DFT results

1. AgAuPd$_2$Sn$_4$ (space group P$\bar{3}$m1), +1.5% uniaxial strain parallel to [0001]: SCAN (remark: doubtful) E$_{strained}$ − E$_{unstrained}$ 1.121 meV per atom
2. Ga$_2$MgSSe$_3$ (space group P1), +1% uniaxial strain parallel to [001]: PBEsol+D3 V/N 23.5 Å3/atom
3. Al$_2$LaPt$_2$ (space group P4/nmm): GGA-PBEsol computed band gap 0.00 eV
4. SSeSn (space group P6$_3$mc): HSE06@PBE computed band gap 1.38 eV; vs experiment: SSeSn (alloy, P-3m1): band gap 1.59 eV (nanostructure, diffuse reflectance)